Simulation summary

formula; symmetry; system; theory; remark; result; observed
B3 BeTe; -; -; PBEsol; -; "density 5.138 g/cm3; mean distance to the closest neighbouring atom 2.429 Å; lattice parameter along the a axis 5.610 Å; ⟨d_NN⟩ (Be site, 4-fold coordination) 2.429 Å"; density 5.09 g/cm³, a = 5.626 Å (sphalerite, 298 K)
cubic Mg2Si; -; under biaxial strain of -2.25% in the (001) plane; SevenNet-l3i5 (machine-learned potential); -; "total energy per atom referenced to zero strain 6.670 meV/atom; mean in-plane stress (negative in compression) -2.264 GPa"; -
cubic ZnSe; -; under 1 GPa pressure; PET-OMAD-S (machine-learned potential); without LO-TO splitting; ω_max(Γ) 213 cm⁻¹; ZnSe (zinc blende, F-43m) at ambient pressure: highest zone-centre phonon 205 cm⁻¹ (powder, 300 K, Raman scattering)
AlB2-type VB2; -; under 10 GPa pressure; PET-OMAD-S (machine-learned potential); -; "C44 254.5 GPa; ν (Hill average) 0.168; longitudinal wave speed c_L in a polycrystal 10.69 km s⁻¹; speed of sound (shear waves, polycrystal) 6.756 km s⁻¹; Debye temperature from elastic wave velocities 1136 K"; VB2 (P6/mmm) at ambient pressure: Debye temperature 850 K (calorimetric, low-temperature specific heat)
Mo2CGe; P-6m2, no. 187; -; PBE; -; formation enthalpy -0.01 eV per atom; -
gamma-Mg2SiO4; -; -; LDA+U; -; calculated minimum direct band gap 5.325 eV; Mg2SiO4 (forsterite, Pnma): band gap 8.7 eV (300 K, normal-incidence specular reflectance)
magnesite (MgCO3); R-3c; at 6 GPa; PBEsol; -; calculated bandgap energy 5.03 eV; -
zinc-blende BP; -; under biaxial strain of -4.5% in the (111) plane; GFN1-xTB (tight binding); -; electron effective mass m* 0.51 m₀; unstrained BP (zincblende, F-43m): electron mass 0.67 m_e (300 K)
ordered AlAs0.5Sb0.5; P-4m2, no. 115; under biaxial strain of +0.75% in the (001) plane; PBEsol; -; "lattice parameter along the a axis 4.215 Å; lattice parameter c 5.873 Å; density 3.988 g/cm3; mean distance to the closest neighbouring atom 2.539 Å; minimum distance from As to its nearest neighbors 2.507 Å; longest As–X distance (X = first-shell neighbor) 2.507 Å"; -
rock-salt BaTe; -; biaxially strained by +2% in the (001) plane, cell otherwise fixed; PBEsol; -; "harmonic mean of the directional hole effective masses 0.365 m₀; total energy per atom referenced to zero strain 7.598 meV/atom; mean in-plane stress (negative in compression) 1.529 GPa"; -
purple plague (AuAl2); -; -; PBEsol; -; volume 18.0 A^3/atom; volume 18.00 Å³/atom (diffraction)
TiNbN2; P-6m2; -; r²SCAN; -; "electronic DOS in a window of about ±0.2 eV centered on the Fermi energy 0.605 states/eV per atom; average Fermi velocity 2.386 10⁵ m/s; Voigt–Reuss–Hill shear modulus 181.9 GPa; VRH Young's modulus 453.7 GPa; C11 553.6 GPa; C12 185.0 GPa"; -
Ti; Fm-3m; -; optB86b-vdW; -; "electronic DOS in a window of about ±0.2 eV centered on the Fermi energy 1.685 states/eV per atom; average Fermi velocity 3.507 10⁵ m/s; isotropically averaged Drude plasma energy 5.959 eV; ρ_0λ averaged over transport directions 5.306 10⁻¹⁶ Ω m²"; Ti (P63/mmc): plasma energy 2.52 eV (Drude fit by eye to infrared optical constants)
GaBNAs; P-6m2, no. 187; under biaxial strain of +0.5% in the (0001) plane; LDA; -; "total energy per atom referenced to zero strain 1.282 meV/atom; mean in-plane stress (negative in compression) 2.731 GPa"; -
spinel ZnGa2O4; -; -; PBEsol; -; "lowest Γ-point phonon frequency excluding acoustic modes (imaginary reported as negative) 127.1 cm⁻¹; mean κ_lat (T = 300 K) 22.36 W/(m·K); average κ_L at 300 K (isotopically pure) 22.71 W/(m·K)"; thermal conductivity 22.1 W/(m K) (spinel, single crystal, 298 K)
Mg5Cd; P-62m, no. 189; -; PET-OMAD-S (machine-learned potential); -; "speed of sound (shear waves, polycrystal) 2.551 km s⁻¹; Debye temperature from elastic wave velocities 304.3 K"; -